parakeldyshite (Na2ZrSi2O7) (P-1) / r2SCAN meta-GGA / mean atomic volume: 12.4 Å3/atom [expt.: volume = 12.61 Å³/atom (diffraction)]
MgMnTe2 (#115), neutral vacant tellurium site / r2SCAN+rVV10 / vacancy-induced change in total magnetic moment: 0.00 μ_B
YAlGe (#63) / r2SCAN meta-GGA / total magnetic moment per atom: 0.00 μB per atom
Ta3Ni4 (I4/mmm), (001) surface, no spin / r2SCAN meta-GGA / surface energy σ: 2.57 J/m2
Ba3(BO3)As (P63/mmc) / r2SCAN+rVV10 / mass density: 4.99 g/cm³ / decomposition energy ΔEd (compound minus competing phases): -43 meV/atom / cohesive energy: 5.63 eV/atom
YWC2 (#62) / r2SCAN meta-GGA / mean atomic volume: 13.0 Å3/atom
Hf36RhSn18P17 (#164) / r2SCAN meta-GGA / mass density: 10.29 g/cm³ / decomposition energy ΔEd (compound minus competing phases): 86 meV/atom / cohesive energy: 5.72 eV/atom / total density of states (TDOS) at EF: 0.62 per eV per atom
ordered In0.25Al0.75As (#215), (110) surface plane / r2SCAN meta-GGA / surface energy σ: 0.77 J/m2
LaCu3Al2 (#65) / r2SCAN meta-GGA / Fermi velocity (RMS average): 6.24 10⁵ m/s / plasma frequency along the a axis: 5.41 eV / Drude plasma frequency for E ∥ b: 4.60 eV / plasma energy along the c direction: 4.83 eV
ordered Cu2MgGeTe3.75Se0.25 (#8) / HSEsol / calculated bandgap energy: 0.98 eV
Zr5Al4 (#193), (30-34) surface plane / r2SCAN meta-GGA / WF: 3.95 eV
Gd7Ni8TiO16 (P-1) / HSE06 hybrid DFT / calculated minimum direct band gap: 1.48 eV / mass density: 6.43 g/cm³ / decomposition energy ΔEd (compound minus competing phases): 202 meV/atom